Calculations on BaCa3Se4 [P4/mmm] with LDA yield a volume of 27.3 A^3/atom.
With SevenNet-l3i5 (machine-learned potential), we obtain for Rh2MgCaN2 [Fmmm] a volume of 14.5 A^3/atom.
Experimentally, unstrained Al2O3 (C2/m) has a volume of 9.37 Å³/atom (diffraction). Calculations on θ-Al2O3 [C2/m] (+1% biaxial strain in the (001) plane) with PBEsol yield a volume of 9.6 A^3/atom.
Calculations on CaRhSn5 [P4/mmm] with LDA yield a volume of 23.1 A^3/atom.